crystal  symmetry  case  functional  remark  result  lab value
rhombohedral gallium fluoride  #167  r2SCAN-optimized structure  evGW0  -  calculated band gap 10.76 eV  band gap = 9.8 eV
chalcopyrite copper gallium sulfide  -  -  PBE0  -  ion-clamped dielectric constant 6.26  electronic permittivity = 6.15 (298 K)
orthorhombic YNiC₂  #38  -  vdW-DF-cx  -  longitudinal sound speed c_l 7.18 km s⁻¹; S-wave velocity V_S 4.18 km s⁻¹; θ_Debye 600 K  YNiC2 (Cm): Debye temperature = 582 K (calorimetric, relaxation calorimetry)
Ti₂AlC MAX phase  -  -  SCAN  -  elastic stiffness constant C33 289 GPa; elastic stiffness constant C44 118 GPa; elastic stiffness constant C66 132 GPa  -
monoclinic PbCu₂O₂  #15  -  PBE+D3  -  mean atomic volume 14.8 A^3/atom  volume = 15.08 Å³/atom (diffraction)
zincblende indium phosphide  #216  r2SCAN-D4 optimized structure  r²SCAN  of the electrons alone, at long wavelengths  real part of the refractive index 3.10; birefringence Δn 0.000  refractive index = 3.549 (at 619.9 nm, spectroscopic ellipsometry)
zircon-type ytterbium phosphate  -  -  PBE  -  magnetization M 0.17 μB/atom  -
monoclinic Na₆Si₃OS₈  #14  -  r2SCAN0  -  mean atomic volume 21.8 A^3/atom  -
Cs2HfF6  P-3m1  -  HSE06+D3  -  mean atomic volume 19.3 A^3/atom  volume = 19.65 Å³/atom (diffraction)
orthorhombic Ba₅In₄Te₄S₇  #44  based on the r²SCAN-rVV10 crystal structure  DD-r2SCANH with spin-orbit coupling  -  calculated band gap 2.46 eV  band gap = 2.13 eV (optical absorption edge)
orthorhombic EuGa₂Se₄  #70  -  r²SCAN  -  formation energy per atom -1.20 eV per atom  -
zircon-type yttrium orthovanadate  -  -  MS2  -  length of lattice vector a 7.132 angstrom; c-axis lattice parameter 6.272 angstrom  a = 7.116, c = 6.287 Å (powder XRD)
orthorhombic tantalum(V) nitride  -  r2SCAN-optimized structure  HISS  -  calculated band gap 2.86 eV  -
rocksalt magnesium sulfide  -  -  optB88-vdW  -  formation energy per atom -1.62 eV per atom  formation enthalpy = -346 kJ/mol, or -1.793 eV/atom (298.15 K)
CaC2-type LuC2  I4/mmm  -  vdW-DF-cx  -  length of lattice vector a 3.523 angstrom; c-axis lattice parameter 6.014 angstrom  a = 3.563, c = 5.964 Å (diffraction)
tellurobismuthite (bismuth telluride)  -  -  vdW-DF2  -  modulus of elasticity in shear (isotropic) 12.4 GPa; E_iso 31.1 GPa; Poisson's ratio of a randomly oriented polycrystal 0.254; elastic stiffness constant C11 51.8 GPa; elastic stiffness constant C12 14.3 GPa; elastic stiffness constant C13 12.9 GPa  shear modulus = 18 GPa (polycrystal, 300 K, resonant ultrasound), Young's modulus = 32.4 GPa (single crystal, bulk, nanoindentation), C11 = 68.47 GPa (single crystal, 300 K), C12 = 21.8 GPa (280 K, ultrasound), C13 = 27.04 GPa (single crystal, 300 K)